compound  symmetry  case  method  remark  volume per atom [A^3/atom]  experiment
InAgS₂  #160  -  MACE-MPA-0 (machine-learned potential)  -  25.6  InAgS2 (R-3m): volume 19.76 Å³/atom (diffraction)
VNbC₂  #123  superlattice period 1 + 1  r²SCAN  -  10.2  -
LuHBr₂  #194  -  r²SCAN+D3(BJ)  -  21.0  -
AgYMgLi  #25  superlattice period 4 + 4  r²SCAN  -  21.7  -
Cd₂MgCaSrBaSb₂As₂  #8  superlattice period 2 + 2  MACE-MPA-0 (machine-learned potential)  -  29.2  -
LuScCu2Si2  P-6m2  2 + 2 superlattice  PBEsol  -  16.2  -
MoWAsPBr₂  #156  superlattice period 1 + 1  SevenNet-0+D3(BJ) (machine-learned potential)  doubtful: it relaxed to a cell whose proportions differ from the given one's by over 8%  20.6  -
CsCl-type AlPt  -  -  HSE06  -  14.4  -
V3Cr3Sn2  R-3  2 + 2 superlattice  PBEsol  -  13.9  -
WReLi₄S₆  #148  superlattice period 1 + 1  PBEsol  -  14.6  -
Sn₂HgCdSe₂  #51  superlattice period 2 + 2  r²SCAN  -  26.9  -
ordered Ti₃Te₀.₅S₀.₅  #38  superlattice period 1 + 1  r²SCAN  -  16.8  -
BGe₂As  #122  -  HSE06  -  17.8  -
ordered Hf₀.₅Ti₀.₅Ir  #123  superlattice period 1 + 1  vdW-DF3-opt1  -  15.9  -
Cu₂Ni₃Co₃  #25  superlattice period 1 + 1  EAM (force field)  -  11.3  -
AuTi₂  #139  -  PBEsol  -  16.6  -
Mo  #191  -  EAM (force field)  doubtful: it relaxed to a cell whose proportions differ from the given one's by over 8%  16.9  Mo (Im-3m): volume 15.59 Å³/atom (diffraction)
Ba₄Sb₂Sn₂AsP  #2  superlattice period 2 + 2  PBEsol  -  37.0  -
Pt₂B  #123  -  HSE06  -  12.8  -
Al₄PtRh₂  #166  -  PET-OMat-S (machine-learned potential)  -  15.1  -
AgCuY₂Sr₂SeSTe₄  #8  superlattice period 2 + 2  MACE-MPA-0 (machine-learned potential)  -  28.1  -
GaHgNi  #131  -  PET-OMat-S (machine-learned potential)  -  18.0  -
Ti2CoRhCu2  Amm2  1 + 1 superlattice  PBEsol  -  12.9  -
Pd₅Ni₅Fe₂  #47  superlattice period 1 + 1  r²SCAN  -  12.8  -